{"formula": "Mo", "sg": "Im-3m", "case": "+3% uniaxial strain along [001], other dimensions held", "xc": "PBEsol", "density of states within about 0.2 eV of the Fermi level [states/eV per atom]": 0.644, "mean Fermi velocity [10⁵ m/s]": 7.675, "Drude plasma energy (mean over directions) [eV]": 8.486, "Drude plasma energy (in the basal plane) [eV]": 8.513, "Drude plasma energy (along c) [eV]": 8.430, "resistivity times mean free path, ρλ (mean over directions) [10⁻¹⁶ Ω m²]": 6.133, "measured": "Mo (Im-3m): product of resistivity and mean free path 6.2 10⁻¹⁶ Ω m² (film, 295 K, by Fuchs' model, Fuchs-Sondheimer fit of resistivity against thickness); unstrained Mo (Im-3m): plasma energy 7.2 eV (295 K, Drude fit), plasma energy 7.5 eV"}
{"formula": "HfTi2Pt4Bi4", "sg": "I-42m", "xc": "PET-MAD-S 1.6 (machine-learned potential)", "elastic constant C44 [GPa]": 38.42, "Poisson's ratio (Hill average)": 0.364, "longitudinal speed of sound in a polycrystal [km/s]": 3.394, "transverse speed of sound in a polycrystal [km/s]": 1.569, "elastic Debye temperature [K]": 183.1}
{"formula": "Nb2Ni", "sg": "Fmmm", "xc": "MACE-MPA-0 (machine-learned potential)", "highest zone-centre vibration of the computed cell [cm⁻¹]": 209.5}
{"formula": "Li5NBr2", "sg": "Immm", "case": "pressure: 12 GPa", "xc": "LDA", "volume [Å³/atom]": 12.6}
{"formula": "Sr2MgO2ClBr", "sg": "I4mm", "xc": "MS1", "volume [Å³/atom]": 19.8}
{"formula": "ordered Cs0.5K0.5InPb", "sg": "P4mm", "case": "sheared by +1.12% between the [100] and [001] axes", "xc": "r2SCAN", "remark": "doubtful", "density of states within about 0.2 eV of the Fermi level [states/eV per atom]": 0.176}
{"formula": "Al4CS2O2", "sg": "Cmc2_1", "xc": "PBEsol", "energy of formation [eV/atom]": -1.42}
{"formula": "Ag8SF6", "sg": "R-3", "case": "+1.5% biaxial strain in the (10-10) plane, other dimensions held", "xc": "PET-MAD-S 1.6 (machine-learned potential)", "remark": "without LO-TO splitting", "top optical phonon [cm-1]": 331}
{"formula": "Ca4AsSbO", "sg": "I4mm", "xc": "PBEsol", "remark": "doubtful", "static permittivity": 20.6}
{"formula": "RuSn2", "sg": "I4/mcm", "case": "-1% biaxial strain in the (110) plane", "xc": "HSE06", "remark": "without LO-TO splitting", "top optical phonon [cm-1]": 248}
{"formula": "LiAgO", "sg": "F-43m", "xc": "HISS", "computed band gap [eV]": 0.89}
{"formula": "MoW3O12", "sg": "Pm", "xc": "r2SCAN", "computed band gap [eV]": 1.61}
{"formula": "NaLuS2", "sg": "R-3m", "case": "+3% biaxial strain in the (0001) plane, other dimensions held", "xc": "r2SCAN", "energy relative to the unstrained cell [meV/atom]": 17.32, "mean in-plane stress, positive in tension [GPa]": 4.033}
{"formula": "Ca6ZrS8", "sg": "Fm-3m", "xc": "PET-OMat-S (machine-learned potential)", "remark": "without LO-TO splitting", "top optical phonon [cm-1]": 296}
{"formula": "Ca3Sn2PbSe6", "sg": "C2/m", "xc": "SCAN", "computed smallest direct gap [eV]": 0.179}
{"formula": "Al2B3As3Sb2", "sg": "Imm2", "case": "pressure: 8 GPa", "xc": "HISS", "remark": "doubtful", "computed band gap [eV]": 0.20}
{"formula": "ordered CsYMg0.5Cd0.5Se3", "sg": "Amm2", "xc": "r2SCAN+SOC", "computed smallest direct gap [eV]": 2.818}
{"formula": "ZnHfN2", "sg": "R-3m", "xc": "HSE06", "volume [Å³/atom]": 11.1}
{"formula": "B19 TiPd", "xc": "PBEsol", "energy of formation [eV/atom]": -0.57}
{"formula": "AgIn2BiI6", "sg": "R3", "xc": "PET-MAD-S 1.6 (machine-learned potential)", "remark": "without LO-TO splitting", "top optical phonon [cm-1]": 116}
{"formula": "Sr2CdO3", "sg": "Immm", "xc": "r2SCAN", "remark": "without LO-TO splitting", "top optical phonon [cm-1]": 405}
{"formula": "K2AcLuSe4", "sg": "P2/m", "xc": "r2SCAN+SOC", "energy of formation [eV/atom]": -2.01}
{"formula": "CoAl2", "sg": "I4/mmm", "xc": "LDA", "lowest optical phonon at the zone centre (negative if imaginary) [cm⁻¹]": 236.9}
{"formula": "ZnO", "sg": "P3m1", "case": "+1.2% biaxial strain in the (0001) plane", "xc": "HSE06", "computed band gap [eV]": 2.40, "measured": "unstrained ZnO (P63mc): band gap 3.4 eV (298 K)"}